{"compound": "ilmenite-type SnMgO₃", "system": "Al-on-Sn substitution, Al doping level: 12.5%", "method": "r²SCAN", "lattice parameter a [Å]": 5.227, "c [Å]": 14.06, "doped-site bond distance d_avg, averaged over the 6 nearest neighbours [Å]": 1.943, "ΔV_atom/V_atom [%]": -1.753}
{"compound": "Sb2Se3", "space_group": "Pnma", "method": "PBE+D3(BJ)", "lattice parameter a [Å]": 11.69, "length of lattice vector b [Å]": 3.992, "c [Å]": 11.33, "D_calc [g/cm^3]": 6.036, "average nearest-neighbour interatomic distance [Å]": 2.688, "average layer-to-layer distance [Å]": 5.846, "experiment": "a = 11.781, b = 3.977, c = 11.631 Å (powder X-ray diffraction, on the paper's own axes), density = 5.81 g/cm³ (orthorhombic, 298 K)"}
{"compound": "orthorhombic GaN", "space_group": "Cmc2₁, orthorhombic", "system": "C-on-N substitution, 25% C doping, +1.2% biaxial strain in the (112̄0) plane", "method": "LDA", "lattice parameter a [Å]": 3.139, "length of lattice vector b [Å]": 5.531, "c [Å]": 5.206, "doped-site bond distance d_avg, averaged over the 4 nearest neighbours [Å]": 1.978, "ΔV_atom/V_atom [%]": 0.203}
{"compound": "trigonal Ga₂InAs₃", "space_group": "P3m1, trigonal", "method": "GGA-PBE", "lattice parameter a [Å]": 4.175, "c [Å]": 10.25, "D_calc [g/cm^3]": 5.140, "average nearest-neighbour interatomic distance [Å]": 2.522, "separation of the closest pair of atoms [Å]": 2.491}
{"compound": "orthorhombic TiZrPb₂O₆", "space_group": "Pmm2, orthorhombic", "method": "GGA-PBE", "lattice parameter a [Å]": 4.034, "length of lattice vector b [Å]": 7.987, "c [Å]": 4.451}
{"compound": "TaSeTe", "space_group": "R3m", "method": "PBE+D3(BJ)", "lattice parameter a [Å]": 3.525, "c [Å]": 19.55}
{"compound": "Ga2AsN", "space_group": "P-4m2", "system": "Sb substituting for N, 1 in 8", "method": "GGA-PBEsol", "lattice parameter a [Å]": 3.671, "c [Å]": 5.147, "doped-site bond distance d_avg, averaged over the 4 nearest neighbours [Å]": 2.633, "ΔV_atom/V_atom [%]": 5.677}
{"compound": "Mn2IrCoGe2", "space_group": "P-6m2", "method": "GGA-PBEsol", "lattice parameter a [Å]": 4.148, "c [Å]": 5.170, "D_calc [g/cm^3]": 10.91, "average nearest-neighbour interatomic distance [Å]": 2.426, "separation of the closest pair of atoms [Å]": 2.395}
{"compound": "rhombohedral ordered Sn₀.₅Ge₀.₅Te", "space_group": "R3m, rhombohedral", "system": "Sb-on-Ge substitution (site 1 of 2), sublattice concentration 1/8", "method": "GGA-PBEsol", "lattice parameter a [Å]": 4.322, "c [Å]": 42.73, "doped-site bond distance d_avg, averaged over the 6 nearest neighbours [Å]": 3.072, "ΔV_atom/V_atom [%]": 0.511}
{"compound": "orthorhombic IrTaSi", "space_group": "Pnma, orthorhombic", "system": "Au-on-Ir substitution, sublattice concentration 1/8", "method": "GGA-PBEsol", "lattice parameter a [Å]": 6.383, "length of lattice vector b [Å]": 3.775, "c [Å]": 7.301, "doped-site bond distance d_avg, averaged over the 4 nearest neighbours [Å]": 2.483, "ΔV_atom/V_atom [%]": 0.818}
{"compound": "monoclinic MoWC", "space_group": "P2₁/c, monoclinic", "method": "GGA-PBEsol", "lattice parameter a [Å]": 5.177, "length of lattice vector b [Å]": 4.709, "c [Å]": 6.027, "D_calc [g/cm^3]": 13.19, "average nearest-neighbour interatomic distance [Å]": 2.089, "interaxial angle β in the conventional cell [degrees]": 90.37}
{"compound": "wurtzite ZnS", "system": "Fe-on-Zn substitution, Fe doping level: 12.5%", "method": "GGA-PBE", "lattice parameter a [Å]": 3.841, "c [Å]": 6.302, "doped-site bond distance d_avg, averaged over the 4 nearest neighbours [Å]": 2.333, "ΔV_atom/V_atom [%]": -0.371}
{"compound": "orthorhombic InCuPI", "space_group": "I2₁2₁2₁, orthorhombic", "method": "GGA-PBEsol", "lattice parameter a [Å]": 5.729, "length of lattice vector b [Å]": 6.000, "c [Å]": 12.15}
{"compound": "cubic Fe", "space_group": "Im3̄m, cubic", "method": "LDA", "lattice parameter a [Å]": 2.750, "D_calc [g/cm^3]": 8.916, "average nearest-neighbour interatomic distance [Å]": 2.382, "separation of the closest pair of atoms [Å]": 2.382, "experiment": "a = 2.866 Å (α (bcc), 298 K), density = 7870 kg/m³ (at STP)"}
{"compound": "Ti5Ga4", "space_group": "P63/mcm", "system": "Ge substituting for Ga (9-fold site), 1 in 16", "method": "r²SCAN", "lattice parameter a [Å]": 7.832, "c [Å]": 5.399, "doped-site bond distance d_avg, averaged over the 9 nearest neighbours [Å]": 2.687, "ΔV_atom/V_atom [%]": 0.054}
{"compound": "monoclinic PtIrGeSi", "space_group": "Pm, monoclinic", "system": "Zn-on-Pt substitution (10-fold site), -1.5% biaxial strain in the (001) plane (indexed on the ordered cell), 12.5% Zn doping", "method": "GGA-PBE", "lattice parameter a [Å]": 5.458, "length of lattice vector b [Å]": 3.585, "c [Å]": 6.298, "doped-site bond distance d_avg, averaged over the 10 nearest neighbours [Å]": 2.690, "ΔV_atom/V_atom [%]": -0.133}
{"compound": "ThCr2Si2-type Fe₂BaAs₂", "method": "GGA-PBEsol", "lattice parameter a [Å]": 3.913, "c [Å]": 12.39, "D_calc [g/cm^3]": 6.984, "average nearest-neighbour interatomic distance [Å]": 2.507, "separation of the closest pair of atoms [Å]": 2.294, "experiment": "a = 3.963 Å"}
{"compound": "Si", "system": "N at a substitutional site, sublattice concentration 1/54", "method": "r²SCAN", "lattice parameter a [Å]": 5.401, "doped-site bond distance d_avg, averaged over the 4 nearest neighbours [Å]": 2.046, "ΔV_atom/V_atom [%]": -2.200}
{"compound": "scheelite-type MoPbO₄", "method": "r²SCAN", "lattice parameter a [Å]": 5.455, "c [Å]": 12.07, "experiment": "a = 5.42, c = 12.1 Å (wulfenite)"}
{"compound": "trigonal Hf₂SSeTe₂", "space_group": "P3m1, trigonal", "system": "As-on-S substitution, sublattice concentration 1/4", "method": "PBE+D3(BJ)", "lattice parameter a [Å]": 3.771, "c [Å]": 12.60, "doped-site bond distance d_avg, averaged over the 3 nearest neighbours [Å]": 2.615, "ΔV_atom/V_atom [%]": -0.024}
{"compound": "monoclinic SnSi₅", "space_group": "Cm, monoclinic", "system": "Sb-on-Sn substitution, sublattice concentration 1/5", "method": "GGA-PBEsol", "lattice parameter a [Å]": 6.847, "length of lattice vector b [Å]": 11.92, "c [Å]": 3.964, "doped-site bond distance d_avg, averaged over the 4 nearest neighbours [Å]": 2.607, "ΔV_atom/V_atom [%]": -0.281}
{"compound": "trigonal WTaS₄", "space_group": "P3̄m1, trigonal", "system": "N-on-S substitution (site 4 of 4), sublattice concentration 1/24", "method": "r2SCAN+D3(BJ)", "lattice parameter a [Å]": 3.234, "c [Å]": 24.64, "doped-site bond distance d_avg, averaged over the 3 nearest neighbours [Å]": 2.023, "ΔV_atom/V_atom [%]": -0.574}
{"compound": "HfSnPtSe6", "space_group": "P3m1", "method": "r2SCAN+D3(BJ)", "lattice parameter a [Å]": 3.757, "c [Å]": 17.87}
{"compound": "triclinic SiO₂", "space_group": "P1, triclinic", "system": "B-on-Si substitution (site 3 of 4), sublattice concentration 1/8", "method": "GGA-PBE", "lattice parameter a [Å]": 4.825, "length of lattice vector b [Å]": 7.216, "c [Å]": 6.941, "doped-site bond distance d_avg, averaged over the 4 nearest neighbours [Å]": 1.475, "ΔV_atom/V_atom [%]": -6.055}
{"compound": "orthorhombic ReMo₃S₈", "space_group": "Pmm2, orthorhombic", "system": "Br-on-S substitution (site 1 of 4), Br doping level: 12.5%", "method": "PBE+D3(BJ)", "lattice parameter a [Å]": 3.147, "length of lattice vector b [Å]": 12.36, "c [Å]": 5.455, "doped-site bond distance d_avg, averaged over the 3 nearest neighbours [Å]": 2.660, "ΔV_atom/V_atom [%]": 2.945}
{"compound": "orthorhombic SnGePI", "space_group": "Pmn2₁, orthorhombic", "method": "rev-vdW-DF2", "lattice parameter a [Å]": 3.960, "length of lattice vector b [Å]": 12.16, "c [Å]": 4.606, "D_calc [g/cm^3]": 5.230, "average nearest-neighbour interatomic distance [Å]": 2.649, "average layer-to-layer distance [Å]": 12.16}
{"compound": "trigonal NbTi₂HfN₄", "space_group": "P3m1, trigonal", "method": "GGA-PBE", "lattice parameter a [Å]": 3.008, "c [Å]": 10.65}
{"compound": "MgCd2Zn3O6", "space_group": "P3m1", "system": "Ag substituting for Cd (site 2 of 2), 1 in 6", "method": "GGA-PBE", "lattice parameter a [Å]": 3.369, "c [Å]": 16.77, "doped-site bond distance d_avg, averaged over the 4 nearest neighbours [Å]": 2.233, "ΔV_atom/V_atom [%]": -0.584}
{"compound": "In5P3As2", "space_group": "R3m", "method": "GGA-PBE", "lattice parameter a [Å]": 4.275, "c [Å]": 52.38, "D_calc [g/cm^3]": 4.907, "average nearest-neighbour interatomic distance [Å]": 2.603, "separation of the closest pair of atoms [Å]": 2.580}
{"compound": "Ga4AlP3As2", "space_group": "Imm2", "method": "GGA-PBE", "lattice parameter a [Å]": 3.964, "length of lattice vector b [Å]": 19.81, "c [Å]": 5.594}
{"compound": "hexagonal MoWS₂Se₂", "space_group": "P6̄m2, hexagonal", "system": "Sc-on-W substitution, sublattice concentration 1/4", "method": "PBE+D3(BJ)", "lattice parameter a [Å]": 3.269, "c [Å]": 12.26, "doped-site bond distance d_avg, averaged over the 6 nearest neighbours [Å]": 2.499, "ΔV_atom/V_atom [%]": 1.992}
{"compound": "VB₂", "system": "(112̄0) thin film, thickness: approx. 8 Å", "method": "GGA-PBE", "lattice parameter a [Å]": 3.029, "length of lattice vector b [Å]": 5.190, "average nearest-neighbour interatomic distance [Å]": 1.899, "height difference Δz between the highest and lowest atoms [Å]": 6.045}